DFT results

HSE06@PBE run on Li3Sb (lithium antimonide) (space group Fm-3m), uniaxial strain ε = -0.8% along [110] finished: calculated smallest valence-to-conduction band gap at the same k-point = 3.219 eV [observed: Li3Sb (Fm-3m): smallest direct gap = 3.1 eV (film, optical)]
PBE0@PBE run on YSeF (yttrium fluoroselenide) (space group R-3m) finished: calculated smallest valence-to-conduction band gap at the same k-point = 5.022 eV
GW (G₀W₀@LDA) run on LiF (lithium fluoride) finished: calculated smallest valence-to-conduction band gap at the same k-point = 13.99 eV [observed: band gap = 13.6 eV (direct)]
GLLB-SC run on AlN (aluminum nitride), ε_biax = +0.5% in the (10-10) plane finished: calculated smallest valence-to-conduction band gap at the same k-point = 6.390 eV [observed: unstrained AlN (2H, P63mc): band gap = 6.2 eV (direct)]
PBE0 run on Au3CsTe2 (space group P-3m1) finished: calculated smallest valence-to-conduction band gap at the same k-point = 3.546 eV
GW (G₀W₀@PBEsol) run on MgBe2N2 (space group P-3m1) finished: calculated smallest valence-to-conduction band gap at the same k-point = 6.824 eV
GW (G₀W₀@PBE) run on cubic potassium tantalate, ε_biax = +2.4% in the (001) plane finished: calculated smallest valence-to-conduction band gap at the same k-point = 3.928 eV [observed: unstrained KTaO3 (Pm-3m): smallest direct gap = 4.35 eV (single crystal, spectroscopic ellipsometry)]
HSE06@PBE run on zinc blende boron phosphide, ε_biax = +1.5% in the (110) plane finished: calculated smallest valence-to-conduction band gap at the same k-point = 3.991 eV [observed: BP (F-43m): smallest direct gap = 4.25 eV (film, photo- and electroreflectance)]
PBE+D3(BJ) run on rock-salt BaTe (space group Fm-3m), at 3 GPa finished: calculated smallest valence-to-conduction band gap at the same k-point = 1.728 eV
GW (G₀W₀@PBE) run on ZnSe (zinc selenide), under 0.5 GPa finished: calculated smallest valence-to-conduction band gap at the same k-point = 2.155 eV [observed: ZnSe (F-43m) at ambient pressure: band gap = 2.82 eV]
SCAN run on Al2InSb3 (space group I-4m2) finished: calculated smallest valence-to-conduction band gap at the same k-point = 1.018 eV
PBE+D4 run on InN (indium nitride), uniaxial strain ε = -1% along [0001] (remark: doubtful: the gap is so narrow that the bands may be crossed or inverted) finished: calculated smallest valence-to-conduction band gap at the same k-point = 0.021 eV [observed: unstrained InN (wurtzite, P63mc): band gap = 0.7 eV (298 K, approximate)]
GGA-PBE run on cubic sodium sulfide finished: calculated smallest valence-to-conduction band gap at the same k-point = 2.432 eV
GW (G₀W₀@PBE) run on orthorhombic iron disulfide finished: calculated smallest valence-to-conduction band gap at the same k-point = 1.123 eV
GW (G₀W₀@PBE) run on zinc blende Si0.5Ge0.5, under 0.5 GPa finished: calculated smallest valence-to-conduction band gap at the same k-point = 2.294 eV
SCAN run on delafossite CuScO2 (space group R-3m) finished: calculated smallest valence-to-conduction band gap at the same k-point = 2.503 eV [observed: optical gap = 3.88 eV (3-layer polytype, powder, UV-vis absorption spectra)]
GGA-PBEsol run on 3C-silicon carbide, under 5 GPa finished: calculated smallest valence-to-conduction band gap at the same k-point = 4.483 eV [observed: SiC (3C, F-43m) at ambient pressure: smallest direct gap = 6.0 eV (298 K)]
GW (G₀W₀@PBE) run on InP (indium phosphide), ε_biax = -1.5% in the (001) plane finished: calculated smallest valence-to-conduction band gap at the same k-point = 1.200 eV [observed: unstrained InP (F-43m): band gap = 1.34 eV (298 K)]
GGA-PBE run on antifluorite sodium telluride, ε_biax = -0.8% in the (001) plane finished: calculated smallest valence-to-conduction band gap at the same k-point = 2.033 eV
GGA-PBEsol run on Zn2MgS3 (space group I-4m2) finished: calculated smallest valence-to-conduction band gap at the same k-point = 2.388 eV
GGA-PBEsol run on RhNaO2 (space group R-3m), with the lattice vectors of CuRhO2 (remark: doubtful: the gap is so narrow that the bands may be crossed or inverted) finished: calculated smallest valence-to-conduction band gap at the same k-point = 0.272 eV [observed: unstrained RhNaO2 (R-3m): band gap = 1.8 eV (298 K, UV-vis diffuse reflectance)]
GGA-PBEsol run on sellaite (magnesium fluoride), uniaxial strain ε = -2% along [001] finished: calculated smallest valence-to-conduction band gap at the same k-point = 6.960 eV [observed: unstrained MgF2 (P42/mnm): band gap = 12.2 eV]
GGA-PBE run on ordered In0.5Al0.5N (space group R3m), ε_biax = -3% in the (0001) plane finished: calculated smallest valence-to-conduction band gap at the same k-point = 0.710 eV [observed: In0.5Al0.5N (alloy, wurtzite, P63mc): optical gap = 2.56 eV (film, sputtered on sapphire, degenerate n-type 10^20-10^21 cm-3, Burstein-Moss shifted)]
GGA-PBEsol run on ordered Sc0.5Ga0.5N (space group P3m1), with the lattice vectors of ScInN2 finished: calculated smallest valence-to-conduction band gap at the same k-point = 1.440 eV
GGA-PBEsol run on RbSe3Cl (space group R3m) finished: calculated smallest valence-to-conduction band gap at the same k-point = 0.916 eV
AM05 run on 2H-aluminum phosphide finished: calculated smallest valence-to-conduction band gap at the same k-point = 2.300 eV [observed: AlP (F-43m): smallest direct gap = 3.62 eV (experimental value from Madelung's handbook)]
GGA-PBEsol run on cubic boron arsenide, uniaxial strain ε = +3.6% along [111] finished: calculated smallest valence-to-conduction band gap at the same k-point = 2.535 eV [observed: unstrained BAs (F-43m): smallest direct gap = 4.12 eV (298 K, ellipsometry)]
HSE run on wurtzite beryllium sulfide finished: calculated smallest valence-to-conduction band gap at the same k-point = 6.268 eV
GGA-PBEsol run on NaInO2 (sodium indate) (space group R-3m) finished: calculated smallest valence-to-conduction band gap at the same k-point = 2.067 eV [observed: band gap = 3.9 eV (rhombohedral delafossite, powder, diffuse reflectance spectroscopy)]
GGA-PBEsol run on ZrO2 (zirconia) (space group P42/nmc), uniaxial strain ∥ [110]: +3%, transverse dimensions constant finished: calculated smallest valence-to-conduction band gap at the same k-point = 3.803 eV [observed: ZrO2 (tetragonal, P42/nmc): smallest direct gap = 5.87 eV (film, nanostructure, 5 nm layers in Al2O3 nanolaminate, Al2O3 absorption subtracted, optical transmission and reflection)]
optB88-vdW run on GaBP2 (space group P-4m2), ε_biax = -0.5% in the (001) plane finished: calculated smallest valence-to-conduction band gap at the same k-point = 0.881 eV
GGA-PBE run on rock salt calcium sulfide (space group Fm-3m), ε_biax = +1.6% in the (001) plane finished: calculated smallest valence-to-conduction band gap at the same k-point = 3.123 eV [observed: unstrained CaS (NaCl type, Fm-3m): smallest direct gap = 5.34 eV (single crystal, 2 K, direct gap at X point)]